According to DFT-PBE, CdZnO2 [P-4m2] (+1% biaxial strain in the (100) plane, other dimensions held) has a mean distance to the closest neighbouring atom of 2.083 Å, a shortest Cd–X distance (X in the first shell) of 2.235 Å and a longest Cd–neighbour distance in the first coordination sphere of 2.235 Å.
At the DFT-PBE level, Al2AsP [P-4m2] shows a V/N of 22.1 Å³ per atom.
According to DFT-PBEsol, Pd5ZnSe [P4/mmm] has a lowest zone-center optical phonon frequency (negative if imaginary) of 87.17 1/cm.
At the DFT-PBE level, SnGe7 [P-43m] shows a lowest zone-center optical phonon frequency (negative if imaginary) of 61.97 1/cm.
At the PET-OMat-S (machine-learned potential) level, Ni4HfZrSi4 [Cmmm] (+1% uniaxial strain along [010]) shows a V/N of 13.7 Å³ per atom.
According to revTPSS, Al3PAs2 [P3m1] (+1.5% biaxial strain in the (11-20) plane) has a computed electronic band gap of 1.30 eV.
At the DFT-PBE level, TaBiV2O10 [Pm] shows a formation energy per atom of -1.96 eV atom⁻¹.
According to HSE06@PBE, SnO2 [P6222] has a computed Eg^dir of 3.908 eV. In the lab, SnO2 (P42/mnm) shows an optical gap of 3.63 eV (powder, diffuse reflectance).
According to DFT-HSE06, NaCl-type silver(I) chloride has a computed electronic band gap of 2.40 eV. Experimentally, AgCl (Fm-3m) has a band gap of 3.25 eV (rock salt, indirect).
According to PET-OMAD-S (machine-learned potential), HfTiSi4 [Amm2] has an incompressibility of 133 GPa.
According to DFT-PBE, SnGe3HfSiN8 [Pm] (+1.5% uniaxial strain along [100]) has a strain-induced change in total energy of 1.084 meV atom⁻¹ and a σ (uniaxial, tension positive) of 1.785 GPa.
At the DFT-PBEsol level, GeSi5C6 [P3m1] (+3% uniaxial strain along [11-20], other dimensions held) shows a computed Eg^dir of 2.954 eV.
According to DFT-PBE, SiGe3S8 [C2] has a V/N of 24.7 Å³ per atom.
At the PET-OMat-S (machine-learned potential) level, MnCrP2 [P-3m1] shows a formation energy per atom of -0.50 eV atom⁻¹.
At the MACE-MPA-0 (machine-learned potential) level, BiRuO3 [R3c] (remark: without LO-TO splitting) shows a highest Γ-point phonon frequency of 466 1/cm.
According to DFT (LDA), Li6BiAs [P4/mmm] has a lowest zone-center optical phonon frequency (negative if imaginary) of 61.88 1/cm.
According to DFT-PBE, HfNbO4 [Pmmn] (+1% biaxial strain in the (001) plane) has a V/N of 11.3 Å³ per atom.
According to DFT-PBEsol, smithsonite (zinc carbonate) has an average electron effective mass of 0.67 m_e.
At the PET-OMat-S (machine-learned potential) level, MnPtNi6 [P4/mmm] shows a formation energy per atom of -0.09 eV atom⁻¹.
According to RPBE, B2PSb [P3m1] has a formation energy per atom of 0.15 eV atom⁻¹.
According to GW (G0W0 from PBEsol), AlSb (aluminum antimonide) (+1.6% uniaxial strain along [110]) has a computed electronic band gap of 1.56 eV. Measurements on unstrained AlSb (sphalerite, F-43m) find a band gap of 1.6 eV (298 K).
At the SevenNet-l3i5 (machine-learned potential) level, Sr2CdReO6 [Fm-3m] shows an incompressibility of 126 GPa.
According to DFT-PBE, monoclinic AlNbO4 [C2/m] (+1% uniaxial strain along [100], other dimensions held) has a mean distance to the closest neighbouring atom of 1.874 Å, a shortest Al–X distance (X in the first shell) of 1.871 Å and a longest Al–neighbour distance in the first coordination sphere of 1.995 Å.
According to DFT-r2SCAN, rhombohedral CrCl3 [R-3] has a magnetic moment per atom of 0.75 Bohr magnetons per atom. Experimentally, it has a saturation moment per atom of 0.72 μB (in a saturating field, magnetometry).